Simulation summary

Crystal	Symmetry	System	Functional	Remark	Result	experimental value
nickel cobalt oxide NiCoO$_{2}$	No. 166	-	SCAN	-	mean Fermi velocity 4.557 10⁵ m/s	-
ZrPtSi2	Pmc21	-1% uniaxial strain along [010]	DFT (PBEsol)	-	volume 16.2 Å³ per atom	-
L12 Ni$_{3}$Pd	-	-	r2SCAN meta-GGA	doubtful	density of states within about 0.2 eV of the Fermi level 1.352 states/eV per atom; mean Fermi velocity 2.563 10⁵ m/s	-
SnPbSTe	No. 31	-	DFT-LDA	-	volume 27.5 Å³ per atom	-
ordered Sn$_{0.5}$Si$_{0.5}$O$_{2}$	No. 31	+1.5% (100) biaxial strain	PET-MAD-S 1.6 (machine-learned potential)	-	volume 10.1 Å³ per atom	-
mohite (Cu$_{2}$SnS$_{3}$)	-	-0.8% (100) biaxial strain	DFT (PBEsol)	-	longest distance from Sn to its first shell of neighbours 2.509 Å; strain normal to the (100) plane 0.631 %	-
silver copper manganese arsenide AgCuMn$_{2}$As$_{2}$	No. 115	-	DFT (PBEsol)	-	density of states within about 0.2 eV of the Fermi level 0.573 states/eV per atom; spin polarisation near the Fermi level -23.14 %; largest spin moment on one atom 3.211 μB	-
ordered InAs$_{0.75}$Sb$_{0.25}$	No. 8	+2% (001) biaxial strain	HSE06 hybrid DFT	doubtful: the gap is so narrow that the bands may be crossed or inverted	calculated smallest direct gap 0.098 eV	-
willemite-II Si3N4	I-43d	-3% biaxial strain in the (111) plane	r2SCAN meta-GGA	-	mean electronic relative permittivity 4.363	unstrained Si3N4 (amorphous): electronic permittivity 4.2
Nb	Im-3m	-	GFN1-xTB (tight binding)	-	volume 19.1 Å³ per atom	volume 18.56 Å³/atom (diffraction)
TaMoCo6	P4/mmm	+3% biaxial strain in the (001) plane	DFT (PBE)	-	volume 12.1 Å³ per atom	-
AlGaB$_{2}$N$_{4}$	No. 38	+2% axial strain along [001] at fixed cross-section	DFT (PBEsol)	without LO-TO splitting	top optical phonon 924 cm⁻¹	-
2H-TaS$_{2}$	-	at p = 6 GPa	r2SCAN+D3(BJ)-ATM	-	density of states within about 0.2 eV of the Fermi level 0.717 states/eV per atom	-
BaCaTi2O6	Cmcm	-	MACE-MPA-0 (machine-learned potential)	-	volume 12.4 Å³ per atom	-
YBO$_{3}$	No. 221	-	MACE-MPA-0 (machine-learned potential)	-	lowest optical phonon at the zone centre (negative if imaginary) -654.0 cm⁻¹	-
Mg$_{3}$SSe$_{2}$	No. 119	-	DFT (PBEsol)	without LO-TO splitting	top optical phonon 350 cm⁻¹	-
Re2CoGa	Fm-3m	-	DFT (PBEsol)	-	energy of formation 0.26 eV per atom	-
indium gallium nitride In$_{5}$GaN$_{6}$	No. 25	+1.5% (001) biaxial strain	MACE-MPA-0 (machine-learned potential)	-	energy relative to the unstrained cell 2.768 meV/atom; mean in-plane stress, positive in tension 1.904 GPa	-
ScN	Fm-3m	on the lattice of InN	r2SCAN meta-GGA	-	bulk modulus 137 GPa	ScN (Fm-3m): bulk modulus 221 GPa (powder, synchrotron XRD in a diamond anvil cell to 53.9 GPa)
manganese telluride MnTe$_{2}$	No. 205	-	revPBE	-	calculated band gap 0.00 eV	-
hexagonal close-packed Mg	-	at p = 3 GPa	r2SCAN meta-GGA	-	lattice constant a 3.106 Å; lattice constant c 5.028 Å; density 1.921 g/cm³; mean distance to the nearest neighbour 3.088 Å; shortest distance from Mg to its first shell of neighbours 3.088 Å; longest distance from Mg to its first shell of neighbours 3.106 Å	Mg (P63/mmc) at ambient pressure: a = 3.209, c = 5.21 Å (298 K), density 1730 kg/m³ (298 K)
strontium ruthenium niobium oxide Sr$_{2}$RuNbO$_{6}$	No. 12	-	SevenNet-0 (machine-learned potential)	-	lowest optical phonon at the zone centre (negative if imaginary) 25.15 cm⁻¹	-
FeCo$_{2}$Ni intermetallic	No. 12	+3% axial strain along [010] at fixed cross-section	DFT (PBE)	-	density of states within about 0.2 eV of the Fermi level 1.086 states/eV per atom; mean Fermi velocity 2.630 10⁵ m/s; spin polarisation near the Fermi level -70.62 %; largest spin moment on one atom 2.672 μB; energy relative to the unstrained cell 8.511 meV/atom; uniaxial stress, positive in tension 8.329 GPa	-
high quartz (SiO$_{2}$)	-	-1% (0001) biaxial strain	PBE+D3(BJ)	doubtful	hole mass (harmonic mean over directions) 2.357 m_e	-
sphalerite ZnSe	-	-	DFT (PBEsol)	-	volume 22.4 Å³ per atom	volume 22.55 Å³/atom (diffraction)
ordered Sn$_{0.75}$Ge$_{0.25}$O$_{2}$	No. 121	-	HSE06@PBE	-	calculated smallest direct gap 2.282 eV	-
hafnium titanium niobium nitride HfTi$_{2}$Nb$_{2}$N$_{5}$	No. 166	+2.4% uniaxial deformation along [11$\bar{2}$0]	PET-MAD-S 1.6 (machine-learned potential)	-	energy relative to the unstrained cell 4.666 meV/atom; uniaxial stress, positive in tension 5.995 GPa	-
ordered Co$_{2}$Ge$_{0.5}$Si$_{0.5}$	No. 187	at p = 2.5 GPa	PET-MAD-S 1.6 (machine-learned potential)	-	volume 10.6 Å³ per atom	-
AlPSe$_{4}$	No. 23	lattice fixed to that of AlPS$_{4}$	r2SCAN+D3(BJ)	-	mean distance to the nearest neighbour 2.231 Å; mean distance from the Se site to its 2 nearest neighbours 2.282 Å	-
ordered AlP$_{0.5}$As$_{0.5}$	No. 166	-	revPBE	-	density of states within about 0.2 eV of the Fermi level 0.330 states/eV per atom; mean Fermi velocity 6.995 10⁵ m/s	-
Na$_{2}$Sb$_{2}$TeSe$_{3}$	No. 6	-3% (001) biaxial strain	GW (G₀W₀@PBE)	-	calculated smallest direct gap 1.635 eV	-
anti-CdCl2-type Cs$_{2}$O	-	-3.6% (0001) biaxial strain	PBE+D3(BJ)	-	mean electronic relative permittivity 4.670; long-wavelength refractive index (mean over directions) 2.161	-